We ran DFT-r2SCAN on BaAl3Si (space group I4mm) and found that its density is 3.636 g/cm³, its mean distance to the nearest neighbour is 2.807 Å, its lattice constant a is 4.587 Å, its lattice constant c is 10.69 Å and its mean distance from Al to its 4 nearest neighbours is 2.668 Å.

We ran DFT-r2SCAN on Sc2SnN3 (space group Immm) and found that its density is 5.650 g/cm³, its mean distance to the nearest neighbour is 2.226 Å, its lattice constant a is 3.262 Å, its lattice constant b is 4.535 Å, its lattice constant c is 9.957 Å and its mean distance from the Sn site to its 6 nearest neighbours is 2.381 Å.

We ran DFT-r2SCAN on NaBaHgSb (space group F-43m) (remark: doubtful: two programs disagree under PBEsol) and found that its density is 6.142 g/cm³.

When Mg3Pd4Zn2 (space group P-3m1) is calculated with DFT-r2SCAN, the density is 7.637 g/cm³, the mean distance to the nearest neighbour is 2.646 Å, the lattice constant a is 4.375 Å, the lattice constant c is 8.256 Å and the mean distance from the Zn site to its 7 nearest neighbours is 2.676 Å.

We ran DFT-PBEsol on SrCaZrPbO6 (space group R3, no. 146) and found that its density is 6.225 g/cm³, its mean distance to the nearest neighbour is 2.155 Å, its lattice constant a is 5.791 Å, its lattice constant c is 14.39 Å, its mean distance from Ca to its 6 nearest neighbours is 2.405 Å and its mean distance from Sr to its 6 nearest neighbours is 2.574 Å.

We ran DFT-r2SCAN on Nb6Cu3Ag (space group Amm2) and found that its density is 8.787 g/cm³, its mean distance to the nearest neighbour is 2.729 Å, its lattice constant a is 4.689 Å, its lattice constant b is 4.689 Å, its lattice constant c is 14.71 Å and its mean distance from Cu to its 14 nearest neighbours is 2.919 Å.

We ran DFT-r2SCAN on the beryllium magnesium selenide BeMgSe2 (space group P-4m2, no. 115) and found that its density is 3.697 g/cm³, its mean distance to the nearest neighbour is 2.352 Å, its lattice constant a is 3.871 Å, its lattice constant c is 5.732 Å and its mean distance from the Mg site to its 4 nearest neighbours is 2.538 Å.

We ran r2SCAN+D3(BJ) on Sn2S3Te (space group P-3m1, no. 164) and found that its density is 4.969 g/cm³, its mean distance to the nearest neighbour is 2.644 Å, its lattice constant a is 7.538 Å, its lattice constant c is 6.264 Å and its mean distance from Te to its 3 nearest neighbours is 2.861 Å.

Measurements on Mn3AgN (Pm-3m) find a = 4.019 Å (diffraction). When cubic antiperovskite Mn3AgN is calculated with DFT-r2SCAN (remark: not the ground state), the density is 7.285 g/cm³, the mean distance to the nearest neighbour is 2.181 Å, the lattice constant a is 4.028 Å and the mean distance from the Ag site to its 12 nearest neighbours is 2.848 Å.

We ran DFT-r2SCAN on the rubidium yttrium telluride RbYTe2 (space group P-3m1, no. 164) and found that its density is 4.688 g/cm³, its mean distance to the nearest neighbour is 3.260 Å, its lattice constant a is 4.494 Å, its lattice constant c is 8.699 Å and its mean distance from the Rb site to its 6 nearest neighbours is 3.690 Å.

We ran DFT-r2SCAN on the lutetium scandium germanide LuScGe2 (space group Amm2, no. 38) and found that its density is 7.567 g/cm³, its mean distance to the nearest neighbour is 2.728 Å, its lattice constant a is 3.823 Å, its lattice constant b is 4.081 Å, its lattice constant c is 10.27 Å and its mean distance from the Lu site to its 7 nearest neighbours is 2.909 Å.

When Na2Pd3Se4 (space group Fmmm) is calculated with DFT-HSE06, the density is 5.386 g/cm³, the mean distance to the nearest neighbour is 2.618 Å, the lattice constant a is 5.998 Å, the lattice constant b is 11.44 Å, the lattice constant c is 12.24 Å and the mean distance from the Na site to its 17 nearest neighbours is 3.621 Å.